Simulation summary

We ran HSE on Pb₄CdS₃Se₂ in I4mm (+1.5% biaxial strain in the (110) plane) and found that its volume is 27.4 A^3/atom.

We ran WC on NaK2AlF6 in Fm-3m and found that its volume is 13.5 A^3/atom. Experiment gives it a volume of 13.36 Å³/atom (diffraction).

When fluorite-type PtGa2 in Fm-3m (+1% uniaxial strain along [001]) is calculated with TPSS, the volume is 17.6 A^3/atom. In experiments on unstrained PtGa2 (Fm-3m), the volume is 17.21 Å³/atom (diffraction).

We ran GGA-PBEsol on hexagonal LiO (+2% biaxial strain in the (11-20) plane) and found that its volume is 8.2 A^3/atom. Experiment gives unstrained LiO (P63/mmc) a volume of 8.37 Å³/atom (diffraction).

When BeZnGe2As4 in I-4 is calculated with PET-OMat-S (machine-learned potential), the volume is 21.9 A^3/atom.

We ran HSE on In₄BAsP₂Sb₂ in Cm and found that its volume is 26.0 A^3/atom.

We ran vdW-DF3-opt2 on HfTi₂N₂ in Immm (at 2.5 GPa) and found that its volume is 12.1 A^3/atom.

When Ba₂Y₂O₅ in C2/m is calculated with HSE, the volume is 17.3 A^3/atom.

We ran LDA on FeNi₂ZnN in P4/mmm and found that its volume is 10.0 A^3/atom.

We ran HSE on BaHgSbH in P4/nmm and found that its volume is 25.1 A^3/atom.

When VTaCB in P6̄m2 is calculated with GGA-PBEsol, the volume is 12.3 A^3/atom.

We ran GGA-PBEsol on Sc₂InN₃ in I4/mmm (+0.75% biaxial strain in the (001) plane) and found that its volume is 11.7 A^3/atom.

When FrIBrCl in R3m is calculated with PET-MAD-S 1.6 (machine-learned potential), the volume is 37.7 A^3/atom.

When beta-cristobalite SiO₂ in I4̄2d (+1.5% biaxial strain in the (100) plane) is calculated with OFR2, the volume is 15.1 A^3/atom. Experiment gives unstrained SiO2 (P3221) a volume of 12.56 Å³/atom (diffraction).

We ran GGA-PBEsol on Al₂O₃ in Pnma and found that its volume is 11.0 A^3/atom. Experimentally, Al2O3 (R-3c) has a volume of 8.47 Å³/atom (diffraction).

When KTaO₃ in Pm3̄m is calculated with LDA, the volume is 12.3 A^3/atom. As measured, it has a volume of 12.69 Å³/atom (298 K, diffraction).

When PbCdSn₂Te₂Se₂ in Pmmm is calculated with GGA-PBEsol, the volume is 28.3 A^3/atom.

We ran HSE on YCoAl₂ in Cmcm and found that its volume is 17.5 A^3/atom.

We ran GGA-PBEsol on In₃AlPAs₃ in R3m and found that its volume is 26.1 A^3/atom.

We ran rev-vdW-DF2 on Ti6HfAl in P-6m2 and found that its volume is 17.4 A^3/atom.

We ran rVV10 on W₂Mo₂SeS₇ in P1 and found that its volume is 18.9 A^3/atom.

We ran LDA on RbCa₂TaO₅ in Immm and found that its volume is 14.0 A^3/atom.

When BAl₃PSb₃ in R3m is calculated with PET-MAD-S 1.6 (machine-learned potential), the volume is 25.0 A^3/atom.

We ran r²SCAN on TiMoZn₄ in F4̄3m and found that its volume is 14.0 A^3/atom.

When Ti₄Co₇Ni in P2/m (at 10 GPa) is calculated with GGA-PBEsol, the volume is 11.3 A^3/atom.

When BaPdF₆ in Fm3̄m is calculated with r²SCAN, the volume is 22.4 A^3/atom.

When Pd₃Au in I4/mmm is calculated with LAK, the volume is 17.0 A^3/atom.

We ran PET-OMat-S+D3(BJ) (machine-learned potential) on Al3PAsSb in C2221 (at 4.5 GPa) and found that its volume is 22.4 A^3/atom.

When Nb₆Mo in C2/m is calculated with MACE-MPA-0 (machine-learned potential), the volume is 17.8 A^3/atom.

When Li₃WO₃F₃ in R3 is calculated with r²SCAN, the volume is 10.2 A^3/atom.

When MgCdSn₂O₆ in Pm is calculated with AM05, the volume is 14.3 A^3/atom.

When LuLaC2 in R-3m is calculated with r2SCAN+rVV10, the volume is 17.2 A^3/atom.